Simulation summary

## Ag5Zn (P4/mmm)
LDA results
bulk elastic modulus: 136 GPa

## MoCuO4-III
PBEsol results
remark: not the ground state
atomic volume: 11 Å³/atom
observed: volume = 11.13 Å³/atom (diffraction)

## Cu3Ir2Pt (P-6m2)
HSE03 results
calculated electronic band gap: 0.0 eV

## PdPt4La (F-43m)
HSE06 results
formation enthalpy: -0.8 eV atom⁻¹